Simulation summary

ordered Mg0.5Hg0.5S (Pmn21)
functional: HISS
volume: 22.4 Å³ per atom

MgCd6SeTe6 (R3m)
functional: r²SCAN0
volume: 33.6 Å³ per atom

LaNiO4 (P-1)
functional: PET-OMat-S (machine-learned potential)
volume: 13.2 Å³ per atom

AlB2N2P (I-4m2), +3% uniaxial strain along [110]
functional: PBEsol
volume: 9.4 Å³ per atom

LiZrIrPb (F-43m)
functional: HSE06
volume: 17.3 Å³ per atom

Ga3N2As (Imm2)
functional: HSE06
volume: 14.5 Å³ per atom

KTlSeS (Ima2), +1.5% uniaxial strain along [010]
functional: MS-PBEl
volume: 30.4 Å³ per atom

Cs2Cd2SnTe4 (C2/m), -1% uniaxial strain along [100]
functional: r2SCAN
volume: 38.7 Å³ per atom

Ga5PBi3Sb (R3m)
functional: r2SCAN
volume: 28.9 Å³ per atom

AlIn3Ge2S2 (C2)
functional: PBEsol
volume: 25.9 Å³ per atom

3R-tantalum disulfide (R3m), +2% biaxial strain in the (0001) plane
functional: r²SCAN+rVV10
volume: 20.3 Å³ per atom
lab value: unstrained TaS2 (Fmm2): volume 35.06 Å³/atom (diffraction)

YLu2ScO6 (P1)
functional: SevenNet-0 (machine-learned potential)
volume: 13.8 Å³ per atom

Sc2AlN3 (I4/mmm)
functional: vdW-DF-C09
volume: 10.4 Å³ per atom

HfTe (I41md)
functional: MACE-MPA-0 (machine-learned potential)
volume: 23.2 Å³ per atom

In4AsPSb2 (I-4)
functional: PBE0+SOC
volume: 30.7 Å³ per atom

calcium oxide (P63/mmc)
functional: rigid-ion Morse (force field)
volume: 13.7 Å³ per atom
lab value: CaO (Fm-3m): volume 13.91 Å³/atom (diffraction)